DFT results

With DFT-LDA, we obtain for La₂Ru₄SiGe₃N₂ in No. 38 a theoretical band gap of 0.00 eV.

With rVV10, we obtain for HCoO₂ in No. 36 a theoretical band gap of 0.24 eV.

With r2SCAN+rVV10, we obtain for Ti4Cr4C3N in I4mm a theoretical band gap of 0.00 eV.

Calculations on In4PAs3 in C2/m with AM05 yield a theoretical band gap of 0.00 eV.

Calculations on Li₄HgN₂ in No. 166 with r2SCAN meta-GGA yield a theoretical band gap of 0.67 eV.

Calculations on AlScZr₂ in No. 25 with HSE06 hybrid DFT yield a theoretical band gap of 0.00 eV.

Calculations on chalcopyrite ZnSnN2 in I-42d with mTASK yield a theoretical band gap of 0.75 eV.

Calculations on MgPtCu₂ in No. 123 with WC yield a theoretical band gap of 0.00 eV.

Calculations on Ba₂Tl₂O₅ in No. 46 ((001) plane strained biaxially by +1.2%) with DFT-LDA yield a theoretical band gap of 0.00 eV.

With HSE06 hybrid DFT, we obtain for SrIn₂O₄ in No. 40 a theoretical band gap of 2.83 eV. Measurements on SrIn2O4 (orthorhombic, Pnma) find a band gap of 3.8 eV (powder, UV-vis diffuse reflectance).

With HISS, we obtain for Ca2Au in Cmce (+0.5% uniaxial strain along [100]) a theoretical band gap of 0.00 eV.

With HISS, we obtain for Sc₂Zr₂FeRuCo₂ in No. 107 a theoretical band gap of 0.00 eV.

With HSE06 hybrid DFT, we obtain for CaAuAs in No. 187 (uniaxially strained by +1.5% along [11̄00]) a theoretical band gap of 0.00 eV.

With Hartree-Fock, we obtain for ZrSi₂O₆ in No. 162 a theoretical band gap of 14.88 eV.

Calculations on ordered Mg₀.₅Zn₀.₅Te in No. 115 with WC yield a theoretical band gap of 1.52 eV.

Calculations on YLiSSe in No. 35 with r2SCAN meta-GGA yield a theoretical band gap of 2.39 eV.